Crystal	Symmetry	System	Theory	Result	measured
In5N4P	R3m, rhombohedral	-	HSE06	D(E) averaged from about 0.2 eV below to about 0.2 eV above E_F 0.060 states/eV per atom	-
lutetium aluminum nitride Lu3AlN	Pm-3m, cubic	-	LAK	D(E) averaged from about 0.2 eV below to about 0.2 eV above E_F 0.371 states/eV per atom	-
GaBAsSb	Pmm2, orthorhombic	-	LDA	D(E) averaged from about 0.2 eV below to about 0.2 eV above E_F 0.036 states/eV per atom	-
Co2NiAl3	P4/mmm	on the lattice of Co2PtAl3	HSE06	D(E) averaged from about 0.2 eV below to about 0.2 eV above E_F 0.186 states/eV per atom	-
In3AlN3Sb	P3m1, trigonal	-	PBEsol	D(E) averaged from about 0.2 eV below to about 0.2 eV above E_F 0.141 states/eV per atom; isotropic shear modulus μ (Hill approximation) 32.08 GPa; VRH-averaged elastic modulus E 86.63 GPa; elastic constant C11 144.8 GPa; elastic constant C12 76.33 GPa; elastic constant C13 67.46 GPa	-
In	Im-3m	-	r2SCAN	D(E) averaged from about 0.2 eV below to about 0.2 eV above E_F 0.444 states/eV per atom; average band velocity magnitude at E_F 15.91 10⁵ m/s; Drude plasma energy ħω_p averaged over directions 10.79 eV; mean ρ_0 × λ over crystal directions 6.900 10⁻¹⁶ Ω m²	In (I4/mmm): plasma energy 10.9 eV (unrestricted Drude plus two-Lorentz fit)
Cu2CdSnSeTe3	Cm, monoclinic	uniaxial [010] strain of -1.5%	PBEsol	D(E) averaged from about 0.2 eV below to about 0.2 eV above E_F 0.068 states/eV per atom; E_strain 1.182 meV/atom; uniaxial stress (tension positive) -0.880 GPa	-
LaAu2Cu2 intermetallic	I4/mmm, tetragonal	-	r2SCAN	D(E) averaged from about 0.2 eV below to about 0.2 eV above E_F 0.419 states/eV per atom; Drude plasma energy ħω_p averaged over directions 4.923 eV; Drude plasma frequency for light polarized in the basal plane 4.934 eV; intraband plasma frequency ω_p (E ∥ c) 4.902 eV; mean ρ_0 × λ over crystal directions 14.44 10⁻¹⁶ Ω m²; bulk resistivity × MFP, basal plane 14.60 10⁻¹⁶ Ω m²	-